DFT results

| crystal | space group | system | method | remark | result | observed |
|---|---|---|---|---|---|---|
| V2Fe7Pb4O17 | P1 | - | PBE+U | - | cell volume per atom 13 A^3/atom | - |
| half-Heusler ScAuSn | F-43m | - | DFT (PBEsol) | - | cell volume per atom 22 A^3/atom | volume = 22.04 Å³/atom (diffraction) |
| Ag2Cd | Immm | -1.2% biaxial strain in the (001) plane | DFT (PBE) | doubtful | strain energy 2.075 meV atom⁻¹ | - |
| In2Ga3Al3N8 | Cm | - | DFT (LDA) | doubtful: it includes the strain energy of another functional's geometry | E$_{f}$ -0.9 eV atom⁻¹ | - |
| orthorhombic RuTe$_{2}$ | - | +3.6% axial strain along [100] at fixed cross-section | PBE+rVV10L | - | strain energy 15.01 meV atom⁻¹; longitudinal stress in uniaxial tension (+) or compression (−) 5.703 GPa | - |
| As$_{4}$Cu$_{7}$Mn | P$\bar{4}$2m | under an applied pressure of 1 GPa | DFT (PBE) | - | cell volume per atom 16 A^3/atom | - |
| BaO$_{2}$STi | Pm | - | DFT (LDA) | - | bulk modulus K 72 GPa | - |
| HfOS | P2$_{1}$3 | (001) in-plane biaxial strain of -0.75% | PBE0@PBE | - | calculated smallest valence-to-conduction band gap at the same k-point 5.544 eV | - |
| Al$_{2}$BaO$_{6}$Ti | R32 | - | DFT (PBEsol) | without LO-TO splitting | highest phonon wavenumber at q = 0 (without LO–TO splitting) 788 cm^-1 | - |
| MoSSe$_{3}$Te$_{2}$W$_{2}$ | - | freestanding sheet, both in-plane lattice constants changed by -0.75% | DFT (PBEsol) | doubtful | CBM effective mass 0.62 m₀ | - |
| calcite-type BInO$_{3}$ | R$\bar{3}$c | - | HSE06@PBE | - | calculated smallest valence-to-conduction band gap at the same k-point 5.137 eV | - |
| HfZr4O10 | R-3m | - | DFT (PBE) | - | hole eff. mass (directional harmonic avg.) 0.715 m₀ | - |
| NaCuF2 | P4/mmm | - | SevenNet-l3i5 (machine-learned potential) | - | E$_{f}$ -1.8 eV atom⁻¹ | - |
| ordered MoS$_{0.25}$Se$_{1.75}$ | Cm | under an applied pressure of 4 GPa | PBE+D3(BJ) | doubtful | CBM effective mass 0.46 m₀ | - |
| Al$_{2}$BaHfO$_{6}$ | Imm2 | - | revPBE | - | hole eff. mass (directional harmonic avg.) 1.191 m₀ | - |
| Al$_{2}$Ca | I4/mmm | - | PET-OMat-S (machine-learned potential) | - | lowest q = 0 optical phonon frequency ν$_{opt}$ (minus sign if imaginary) 163.5 cm^-1 | - |
| Li$_{3}$Ni$_{2}$O$_{6}$Sb | C2/m | - | PBE+U | - | E$_{f}$ -1.9 eV atom⁻¹ | - |
| Co$_{3}$MnPd$_{2}$Pt$_{2}$ | Pmmm | - | DFT (LDA) | - | density of states within about 0.2 eV of the Fermi energy 1.667 states/eV per atom; spin polarization around the Fermi energy -11.21 %; maximum spin magnetic moment on a single atom 2.203 Bohr magnetons | - |
| rock salt GaN | Fm$\bar{3}$m | - | DFT (r2SCAN) | without LO-TO splitting | highest phonon wavenumber at q = 0 (without LO–TO splitting) 252 cm^-1 | GaN (F-43m): highest zone-centre phonon = 552 cm⁻¹ |
| Al$_{2}$As$_{2}$GaP | I$\bar{4}$m2 | - | PET-OMAD-S (machine-learned potential) | - | Hill-averaged shear modulus G$_{H}$ 38.19 GPa; isotropic Young's modulus in the Voigt–Reuss–Hill (VRH) scheme 97.17 GPa; elastic tensor component C$_{11}$ 131.1 GPa; elastic tensor component C$_{12}$ 29.21 GPa; elastic tensor component C$_{13}$ 53.88 GPa; elastic tensor component C$_{33}$ 103.6 GPa | - |
| ordered GaTe$_{0.25}$Se$_{0.25}$S$_{0.5}$ | P3m1 | (0001) in-plane biaxial strain of -0.8% | PBE+D3(BJ) | - | lattice constant a 3.747 Å; c lattice constant 31.65 Å; crystallographic density D$_{x}$ 4.744 g cm⁻³; avg. NN distance r$_{NN}$ 2.443 Å; shortest S–X distance (X in the first shell) 2.395 Å; distance from S to its farthest first-shell neighbor 2.395 Å | - |
| BNi$_{2}$ | I4/mcm | - | DFT (PBE) | - | density of states within about 0.2 eV of the Fermi energy 0.629 states/eV per atom | - |
| pyrochlore Ge$_{2}$O$_{7}$Y$_{2}$ | - | +1.2% [111] uniaxial strain | DFT (PBE) | - | cell volume per atom 11 A^3/atom | unstrained Ge2O7Y2 (P43212): volume = 13.01 Å³/atom (295 K, diffraction) |
| Mg2AsBr | R3m | at 2 GPa | DFT (PBE) | - | (V − V$_{0}$)/V$_{0}$ -7.717 % | - |